Formula; Space group; System; Functional; Calculated band gap [eV]; experiment
Pb₂Cd₅SeTe₆; R3m, rhombohedral; -; DFT (PBEsol); 0.00; -
Na2SiSe3; P21/c; -; hybrid DFT (HSE06); 3.01; -
Rh₈Cu; I4/mmm, tetragonal; applied [001]–[100] shear of +1.5%; DFT (r2SCAN); 0.00; -
YRu₃B₂; P6/mmm, hexagonal; cell parameters taken from URu₃B₂; hybrid DFT (HSE06); 0.00; unstrained YRu3B2 (P6/mmm): band gap 0 eV (a metal, no gap)
C₂N₂O₆S₂; C2/c, monoclinic; -; HSE06+D3(BJ); 5.38; -
silver indium telluride; P3m1, trigonal; (0001)-plane biaxial strain: -0.8%; DFT (PBEsol); 0.00; unstrained AgInTe2 (I-42d): band gap 0.96 eV
MgGa₂SSe₃; P1, triclinic; -; hybrid DFT (HSE06); 3.09; -
Hf₂TiS₄Se₂; Cm, monoclinic; (001)-plane biaxial strain: -0.5%; HSE06+D3; 0.92; -
C₆H₈O₂; C2/c, monoclinic; at a pressure of 8 GPa; r2SCAN+rVV10; 2.21; -
C₆H₁₁NO₂; Pna2₁, orthorhombic; at a pressure of 4 GPa; DFT (r2SCAN); 5.14; -
LiScTaCoCu2Al3; Pm; -1.6% biaxial strain in the (001) plane; hybrid DFT (HSE06); 0.00; -
carbon diselenide; P4₂/mnm, tetragonal; at a pressure of 4 GPa; rVV10; 1.03; -
Sb₂AsS₂; C2/m, monoclinic; (100)-plane biaxial strain: +4.5%; MN12-SX; 0.98; -
Ag₃GaTe₄; I-42m, tetragonal; -; MS1; 0.00; -
Zn2N; P42/mnm; -; DFT (r2SCAN); 0.00; -
Cs₂SrCdSb₂; P-4m2, tetragonal; -; DFT (LDA); 0.46; -